r2SCAN+rVV10 run on triclinic TaTe2Br6 (space group P-1, no. 2) finished: volume = 33 Å3/atom [experimental value: volume 32.77 Å³/atom (diffraction)]
r2SCAN run on WPt2Zn (space group P4/mmm) finished: resistivity × MFP, worst axis = 13.6 ×10⁻¹⁶ Ω m²
r2SCAN run on tetragonal Au2Pd4Y (space group I4/mmm, no. 139) finished: Bader volume averaged over Y sites = 15.1 Å^3, Bader volume averaged over Pd sites = 18.0 Å^3, Bader volume averaged over Au sites = 18.2 Å^3
r2SCAN run on tetragonal MnLa3N5 (space group I4/mcm, no. 140) finished: resistivity × MFP, worst axis = 46.8 ×10⁻¹⁶ Ω m², degree of transport spin polarisation = 100 %
r2SCAN+U run on Ag2NiF8 (space group P21/c) finished: first-order pressure coefficient of the electronic gap = -51.5 meV/GPa, theoretical volume deformation potential of the band gap aV = 1.79 eV, theoretical direct band gap deformation potential ∂Eg,dir/∂ln V = 1.65 eV, d ln M/d ln V = -0.05, bulk modulus B = 34.7 GPa
r2SCAN run on cubic BiSnHf6 (space group Pm-3, no. 200) finished: Fermi-level density of states g(EF) in the presence of SOC = 1.21 per eV per atom
r2SCAN run on SrNiZn (space group P-6m2) finished: reflectance (λ = 450 nm) = 60 %, reflectance (λ = 550 nm) = 54 %, reflectance (λ = 633 nm) = 57 %, reflectance (λ = 650 nm) = 57 %
r2SCAN run on orthorhombic Cu3Sc2Y3 (space group Immm, no. 71) finished: ΔEf = -0.2 eV per atom
r2SCAN run on orthorhombic AgPd5Sc6 (space group Immm, no. 71) finished: Fermi-level DOS projected onto Sc 3d orbitals (per eV per Sc atom) = 0.76, Fermi-level DOS projected onto Pd 4d orbitals (per eV per Pd atom) = 0.20, Fermi-level DOS projected onto Ag 4d orbitals (per eV per Ag atom) = 0.076
r2SCAN run on trigonal TmCaNaF6 (space group P3, no. 143) finished: electron effective mass in the ab plane = 0.56 m0, electron effective mass me* along the c direction = 0.60 m0
r2SCAN run on tetragonal Ga3AuRh4 (space group P4/mmm, no. 123) finished: Fermi-level density of states g(EF) in the presence of SOC = 0.44 per eV per atom
r2SCAN run on rhombohedral InAuAgSr (space group R3m, no. 160) finished: reflectance (λ = 450 nm) = 42 %, reflectance (λ = 550 nm) = 65 %, reflectance (λ = 633 nm) = 71 %, reflectance (λ = 650 nm) = 72 %